First-principles data

Compound & Symmetry & System & Functional & Calculated bandgap [eV] & measured \\
\hline
Al3Ga2N3Sb2 & R3m & - & HSEsol & 0.00 & - \\
Sn2S3Se & P21/m & - & PBE+D3(BJ) & 0.80 & - \\
Ba3Ag2 & R-3 & -2% uniaxial strain along [11-20] & PW91 & 0.00 & - \\
CoRuGeSi & P4mm, tetragonal & - & WC & 0.00 & - \\
MgCN2 & R-3m & - & PW91 & 3.80 & - \\
double perovskite barium nickel tungstate & - & - & r²SCAN & 2.48 & band gap = 3.2 eV (powder, UV-visible diffuse reflectance) \\
In2AlPAs2 & I-4m2, tetragonal & - & PBE+D3(BJ) & 0.63 & - \\
Li2CdSb (lithium cadmium antimonide) & Fm-3m, cubic & - & PBE & 0.00 & - \\
HfZr2N3 & P63/mmc & - & WC & 0.00 & - \\
Ag2LiCl2Br & P3m1, trigonal & under biaxial strain of +3% in the (0001) plane, other dimensions fixed & PBE & 1.76 & - \\
HfZrSe2Te2 & Pm, monoclinic & -2.4% [001] uniaxial strain, lateral dimensions fixed & PBE+D3(BJ) & 0.00 & - \\
La2LuAlO6 & P-6m2 & - & mBJ & 5.14 & - \\